Simulation summary

Within MACE-MPA-0 (machine-learned potential), Rh2O3(II)-type alumina is found to have a bulk modulus B of 236 GPa. Experimentally, Al2O3 (phase not stated) has a bulk modulus of 251.2 GPa (adiabatic).

HfZrVTe6 (P3m1) was studied in PBE+D3(BJ), where its lattice constant a equals 3.790 Å, its unit-cell parameter c equals 19.27 Å, its density ρ equals 7.526 g/cc, its mean nearest-neighbor separation equals 2.814 Å, its min. Hf–1NN distance equals 2.856 Å and its longest Hf–neighbour distance in the first coordination sphere equals 2.858 Å.

In₂GeHfO₇ (Cm, monoclinic) was studied in HSE06@PBE, where its theoretical smallest direct gap equals 4.152 eV.

Within PBEsol, ordered SnS₁.₇₅Te₀.₂₅ (R3m, rhombohedral) ((0001) in-plane biaxial strain of +1%) is found to have an average volume per atom of 24.6 A^3/atom.

Within PBE, Fe5Co8C4 (Cmmm) is found to have a lattice constant a of 7.797 Å, a lattice parameter b of 16.23 Å and a unit-cell parameter c of 2.612 Å.

Within rigid-ion Morse (force field), ordered BaZr₀.₅Ti₀.₅O₃ (Fm3̄m, cubic) (+1.5% uniaxial strain parallel to [110]) (remark: without LO-TO splitting) is found to have a highest Γ-point phonon frequency of 847 cm^-1.

Within PBE, L10 NiCu (P4/mmm) (+4.5% biaxial strain in the (100) plane, other dimensions held) is found to have a mean nearest-neighbor separation of 2.504 Å, a min. Ni–1NN distance of 2.504 Å and a longest Ni–neighbour distance in the first coordination sphere of 2.617 Å.

Within PET-OMat-S (machine-learned potential), Ti₂MoN₃ (Immm, orthorhombic) is found to have a bulk modulus B of 278 GPa.

Nb₂CSi (Pmmn, orthorhombic) was studied in PBE, where its average volume per atom equals 14.3 A^3/atom.

Within HSE06@PBE, Ge3Si3N8 (P-6) (-2% uniaxial strain along [0001]) is found to have a theoretical smallest direct gap of 4.399 eV.

Within GLLB-SC, delafossite-type copper tantalum nitride ((101̄0) in-plane biaxial strain of +1.6%) is found to have a hole eff. mass (directional harmonic avg.) of 0.447 m₀.

ordered Mg₀.₅Zn₀.₂₅Hg₀.₂₅S₀.₂₅Te₀.₇₅ (Pmm2, orthorhombic) ((001) in-plane biaxial strain of +1%) was studied in GLLB-SC, where its hole eff. mass (directional harmonic avg.) equals 0.602 m₀.

Within r²SCAN, ordered Zr₀.₁₂₅Hf₀.₈₇₅Si (Pmmm, orthorhombic) (8 GPa) is found to have a longest Zr–neighbour distance in the first coordination sphere of 2.979 Å and a ΔV/V0 of -6.633 %.

MnTi₂SnO₆ (R3, rhombohedral) ((0001) in-plane biaxial strain of -1%) was studied in PBEsol, where its out-of-plane strain ε⊥ for the (0001) orientation equals 0.979 %.

Within PET-MAD-S 1.6 (machine-learned potential), cadmium tin nitride (CdSnN₂) (R3m, rhombohedral) is found to have a lowest ω_opt(Γ) (< 0 if imaginary) of 72.60 cm^-1.

TaRuCoNi (F-43m) was studied in PET-OMat-S (machine-learned potential) (remark: without LO-TO splitting), where its highest Γ-point phonon frequency equals 180 cm^-1.

NaLaSn₂O₆ (I4̄2m, tetragonal) ((110) in-plane biaxial strain of +1%) was studied in PBEsol, where its out-of-plane strain ε⊥ for the (110) orientation equals -0.694 %.

rock-salt rubidium bromide (Fm3̄m, cubic) (-3% uniaxial strain parallel to [001]) was studied in PBEsol, where its effective mass of electrons equals 0.36 m₀.

Within GW (G₀W₀@PBE), ordered Sc₀.₅In₀.₅N (P3m1, trigonal) is found to have a theoretical smallest direct gap of 2.024 eV.

BaSc₂HfO₆ (R32, rhombohedral) was studied in PBE+U+D3(BJ)-ATM, where its effective mass of electrons equals 0.51 m₀.

Within AM05, rock-salt LaSe (Fm-3m) is found to have a density of states within about 0.2 eV of the Fermi energy of 0.614 states/eV per atom and an avg. Fermi velocity vF of 6.635 10⁵ m/s.

RuCoNiSi₆ (Imm2, orthorhombic) was studied in PET-OMat-S (machine-learned potential), where its average volume per atom equals 13.8 A^3/atom.

GeScSbSe₂Te₂ (I4̄m2, tetragonal) (+1.2% uniaxial strain parallel to [001]) was studied in r²SCAN, where its mean transverse strain ε_trans equals -0.096 %.

cesium strontium chloride (CsSrCl₃) (P1, triclinic) was studied in PET-OMat-S (machine-learned potential) (remark: doubtful), where its average volume per atom equals 37.6 A^3/atom.

Within PBEsol, half-Heusler HfNiSi (remark: without LO-TO splitting) is found to have a highest Γ-point phonon frequency of 310 cm^-1.

CuZnO₂ (Cm, monoclinic) was studied in PBE, where its density ρ equals 5.514 g/cc, its mean nearest-neighbor separation equals 1.973 Å, its lattice constant a equals 11.94 Å, its lattice parameter b equals 3.226 Å, its unit-cell parameter c equals 5.647 Å and its conventional-cell β equals 117.0 degrees.

Within r²SCAN, ordered Sc₀.₇₅Al₀.₂₅N (R3̄m, rhombohedral) is found to have a C33 of 491.7 GPa, a C44 of 150.7 GPa, a Poisson's ratio νH in the Hill approximation of 0.213, a longitudinal wave speed cL in a polycrystal of 10.11 km s⁻¹, a polycrystalline transverse sound velocity of 6.105 km s⁻¹ and a Debye temperature ΘD from the average sound velocity of 914.8 K.

Within PET-OMAD-S (machine-learned potential), cubic barium titanate (ε = -3.6% along [111], all other strain components zero) is found to have a strain energy Es of 18.16 meV atom⁻¹ and a uniaxial tensile stress (negative in compression) of -13.30 GPa.

Within RPBE, CsGaS₂-mC16 ((001) in-plane biaxial strain of +1.2%) is found to have an average volume per atom of 37.0 A^3/atom. In the lab, unstrained CsGaS2 (C2/c) shows a volume of 30.83 Å³/atom (diffraction).

Within vdW-DF, CoPd (P4/mmm, tetragonal) (+2% biaxial strain parallel to (001), zero out-of-plane strain) is found to have a density of states within about 0.2 eV of the Fermi energy of 1.374 states/eV per atom, an avg. Fermi velocity vF of 2.967 10⁵ m/s, an electron spin polarization in an energy window around EF of -81.56 % and a largest atomic spin magnetic moment of 1.892 μB. As measured, unstrained Co0.5Pd0.5 (alloy, Fm-3m) has an ordered moment of 1.97 μB (for Co, magnetic diffuse neutron scattering).

Within MS2, K₅CuSe₃ (P6̄2m, hexagonal) is found to have a theoretical smallest direct gap of 0.813 eV.

ZrHfSi2 (Pmmm) was studied in RPBE, where its density of states within about 0.2 eV of the Fermi energy equals 0.453 states/eV per atom and its avg. Fermi velocity vF equals 4.164 10⁵ m/s.